Calculated properties

1. HfTaIn4 (space group P4/mmm), -1% biaxial strain in the (001) plane: HSE06 volume 22.0 Å³/atom
2. tetragonal NbCrC₂ (space group P4/mmm): SevenNet-0 (machine-learned potential) volume 10.3 Å³/atom
3. orthorhombic InAl₂As₃ (space group Imm2), -3.6% biaxial strain in the (001) plane: HSE12 calculated smallest direct gap 2.292 eV
4. tetragonal Ru₃Co₂Al₅ (space group P4/mmm): r²SCAN resistivity at 300 K 10.5 μΩ cm
5. monoclinic ordered SiS₀.₅Se₁.₅ (space group C2): PET-OMat-S (machine-learned potential) lowest optical phonon at the zone centre (negative if imaginary) 57.84 cm⁻¹, mean lattice thermal conductivity at 300 K 5.320 W/(m K), mean lattice thermal conductivity at 300 K with a single isotope of each element 5.499 W/(m K)
6. orthorhombic MnCoNi₄ (space group Pmm2), at 10 GPa: MEAM (force field) (remark: without LO-TO splitting) highest zone-center phonon 341 cm-1
7. V2NbRu (space group P4/mmm): r²SCAN lattice constant a 4.330 Å, lattice constant c 3.053 Å, density 8.582 g/cm³, mean distance to the nearest neighbour 2.649 Å, mean distance from V to its 8 nearest neighbours 2.649 Å
8. trigonal NbMo₃C₂N₂ (space group P-3m1): HSE06 calculated band gap 0.00 eV
9. RbKPtF6 (space group P312): SOGGA volume 20.1 Å³/atom
10. rock-salt InN (space group Fm-3m): vdW-DF2 volume 14.1 Å³/atom [experimental value: InN (P63mc): volume 15.39 Å³/atom (diffraction)]
11. orthorhombic HfTa₂AlC₄ (space group Pmmm): r²SCAN density of states within about 0.2 eV of the Fermi level 0.188 states/eV per atom
12. tetragonal MgCu₂Ga (space group P4/mmm), +1.2% shear strain between [100] and [001]: r²SCAN+D3(BJ) calculated band gap 0.00 eV
13. trigonal SrBi₂S₆ (space group P-31m): HSE06 calculated band gap 0.65 eV
14. orthorhombic KLi₂F₃ (space group Immm): HSE06 calculated smallest direct gap 9.369 eV, shear modulus (Hill average) 26.69 GPa, Young's modulus (Hill average) 68.15 GPa, Poisson's ratio (Hill average) 0.277, longitudinal speed of sound in a polycrystal 5.751 km/s, transverse speed of sound in a polycrystal 3.194 km/s
15. orthorhombic K₂PdPt₂Te₄ (space group Fmmm): r²SCAN+rVV10+SOC formation energy -0.61 eV/atom
16. tetragonal LaPtGe₂Al (space group I4mm): PBEsol lowest optical phonon at the zone centre (negative if imaginary) 74.70 cm⁻¹
17. tetragonal SnCl₄ (space group I-42m): HSE06+BSE binding energy of the lowest direct exciton 2.226 eV, energy of the lowest bright exciton 3.327 eV, refractive index at 589 nm with excitons 1.778
18. hexagonal CaYPd₄Mg₂ (space group P-6m2): r²SCAN density of states within about 0.2 eV of the Fermi level 0.389 states/eV per atom
19. ScInCl4Br2 (space group C2): r²SCAN+D3(BJ) (remark: doubtful) hole mass (harmonic mean over directions) 1.649 m_e
20. cubic Y₂Ni₆B (space group Fm-3m): r²SCAN density of states within about 0.2 eV of the Fermi level 0.687 states/eV per atom
21. tetragonal Fr₂PI₅ (space group I4mm): HSE06 volume 51.3 Å³/atom
22. trigonal LaHfNi₂Ge₂ (space group P-3m1): LDA formation energy -0.82 eV/atom
23. SiGeC3 (space group Cm): HSE12 (remark: doubtful: the cell is unstable against strain in DFT) bulk modulus 216 GPa
24. orthorhombic Ti₃Zn₂In (space group Cmmm): LDA volume 15.6 Å³/atom